hexagonal LaBr3 / r²SCAN+rVV10 / ΔE_f: -2.30 eV per atom [measured: formation enthalpy = -904.3 kJ/mol (298.15 K, quoted from Cordfunke and Konings' critical assessment)]
vacancy-ordered double perovskite Rb2PdI6 / r²SCAN+rVV10 / ΔE_f: -0.88 eV per atom
Ba4As3 in I-43d, #220 / HSEsol / ΔE_f: -1.21 eV per atom
TlOs2O6 in Fd-3m / DFT (PBE) / ΔE_f: -1.00 eV per atom
GdC6 in P6/mmm, #191 / DFT (r2SCAN) / ΔE_f: -0.05 eV per atom
MnU4N5 in Immm, #71 / DFT (r2SCAN) / ΔE_f: -1.41 eV per atom
Cu2SnBr6 in C2/m / r²SCAN+rVV10 / ΔE_f: -0.55 eV per atom
ZrFe4P2H in Pmn21 / DFT (r2SCAN) / ΔE_f: -0.47 eV per atom